| Compound | Symmetry | System | Theory | Remark | Compression modulus [GPa] | lab value |
|---|---|---|---|---|---|---|
| RbCl | Fm-3m, No. 225 | cell parameters taken from KCl | PBEsol | - | 35 | unstrained RbCl (cubic, Fm-3m): bulk modulus 16 GPa (polycrystal, 293 K) |
| MnZn | Pm-3m, No. 221 | - | LDA | - | 160 | - |
| hexagonal close-packed Ti | - | - | MEAM (force field) | - | 110 | bulk modulus 110 GPa (polycrystal, 99.0% Ti, annealed bar) |
| WS3 | P4/nmm, No. 129 | - | PET-OMAD-S (machine-learned potential) | doubtful: it relaxed to a cell whose proportions differ from the given one's by over 8% | 24 | - |
| w-BN | P63mc | - | PBEsol | - | 385 | bulk modulus 390 GPa (wurtzite, angle-dispersive XRD) |
| wurtzite CdS | - | - | PET-OMat-S (machine-learned potential) | - | 53 | bulk modulus 60.7 GPa |
| MnTe | Fm-3m, No. 225 | - | LDA | not the ground state | 56 | MnTe (P63/mmc): bulk modulus 54 GPa |
| TaNbCN | P3m1, No. 156 | - | PET-OMat-S (machine-learned potential) | - | 302 | - |
| Sb2GaP2As | Cm, No. 8 | - | PET-OMat-S (machine-learned potential) | - | 19 | - |
| ZrNi3 | Pm-3m, No. 221 | cell parameters taken from TiNi3 | PBEsol | - | 306 | - |
| In3GaSe2S2 | P3m1 | - | PET-OMat-S+D3(BJ) (machine-learned potential) | - | 30 | - |
| L12 ZrIr3 | Pm-3m | - | r2SCAN | - | 291 | - |
| GaBAsSb | Pmm2 | - | PET-OMat-S (machine-learned potential) | - | 73 | - |
| RhNiCuAl3 | Amm2 | - | PET-OMat-S (machine-learned potential) | - | 152 | - |
| Ga4N3P | P-43m | on the lattice of Al4N3P | PET-OMAD-S (machine-learned potential) | - | 180 | - |
| ordered GaTe0.5Se0.5 | P63mc, No. 186 | - | r2SCAN+D3(BJ) | - | 29 | - |
| PbSi4C5 | I-4, No. 82 | - | PBEsol | - | 194 | - |
| Ba2PbSnO6 | Fm-3m, No. 225 | - | MACE-MPA-0 (machine-learned potential) | - | 120 | - |
| CuAu-ordered Ga2SbAs | P-4m2 | - | PBE | - | 51 | - |
| ordered InTe0.5S0.5 | R-3m, No. 166 | - | PET-OMAD-S (machine-learned potential) | - | 52 | - |
| Lu5Sn3 | P63/mcm, No. 193 | - | PET-OMat-S (machine-learned potential) | - | 70 | - |
| V4C3Si | P63/mmc | - | r2SCAN | - | 254 | - |
| Li4SrSe2Br2 | P4/mmm, No. 123 | - | PBE | - | 24 | - |
| Nb4CP3 | P3m1, No. 156 | - | PET-MAD-S 1.6 (machine-learned potential) | - | 190 | - |